According to PET-MAD-S 1.6+D3(BJ) (machine-learned potential), cubic perovskite RbCaF3 has a K0 of 55 GPa. Measurements on it find a bulk modulus of 50 GPa (295 K, high-pressure neutron powder diffraction).
At the DFT-LDA level, InAl2ScN4 (space group Pmmm) shows a K0 of 233 GPa.
According to DFT (PBEsol), In2GaAlO6 (space group R3) has a K0 of 179 GPa.
According to MACE-MPA-0 (machine-learned potential), AlIn2Cu3O6 (space group C2/m) has a K0 of 131 GPa.
According to DFT (PBE), BiSnCuAu (space group P3m1) has a K0 of 73 GPa.
According to DFT (PBEsol), Ti2NF2Br (space group Pmmm) has a K0 of 117 GPa.
At the DFT (PBEsol) level, MoTiP2 (space group Imm2) shows a K0 of 192 GPa.
According to EAM (force field), Au3Pd2 (space group C2/m) has a K0 of 175 GPa.
According to MACE-MPA-0 (machine-learned potential), Ge4TeSe3 (space group R3m) has a K0 of 34 GPa. When Ge4TeSe3 (alloy, P63mc) is measured, the bulk modulus is 20 GPa (synchrotron powder XRD in a diamond anvil cell).
At the DFT (PBEsol) level, Ti3SeS2 (space group Cm) shows a K0 of 147 GPa.
At the DFT (PBE) level, Sb2STe2 (space group P21/m) shows a K0 of 12 GPa.
At the PET-OMAD-S (machine-learned potential) level, W7Na (space group P-4m2) shows a K0 of 258 GPa.
At the PET-MAD-S 1.6 (machine-learned potential) level, Cu4BiP3S4 (space group Pm) shows a K0 of 72 GPa.
According to DFT (PBEsol), Au has a K0 of 176 GPa. Measurements on it find a bulk modulus of 173.2 GPa (300 K).
At the SevenNet-l3i5+D3(BJ) (machine-learned potential) level, ZnSn7O8 (space group Pmm2) shows a K0 of 34 GPa.
At the PET-OMat-S (machine-learned potential) level, FeCu4Al5 (space group C2/m) shows a K0 of 113 GPa.
According to PET-OMat-S (machine-learned potential), W2VCN2 (space group Amm2) has a K0 of 349 GPa.
At the GFN1-xTB (tight binding) level, NbMoWS6 (space group P1) shows a K0 of 52 GPa.
According to PET-OMat-S (machine-learned potential), ZrHf3Ge2Si6 (space group C2) has a K0 of 124 GPa.
At the DFT (PBEsol) level, Y2GeSiO7 (space group Cm) shows a K0 of 134 GPa.
At the DFT (PBEsol) level, fcc Sc shows a K0 of 54 GPa. In the lab, Sc (P63/mmc) shows a bulk modulus of 56 GPa (polycrystal, 298 K).
According to DFT (PBE), Ge3Si5 (space group Pm) has a K0 of 78 GPa.
At the PET-OMat-S (machine-learned potential) level, NiCo2FeB2 (space group Fmm2) shows a K0 of 245 GPa.
At the MACE-MPA-0+D3(BJ) (machine-learned potential) level, CdMgGe2P4 (space group I-4) shows a K0 of 80 GPa.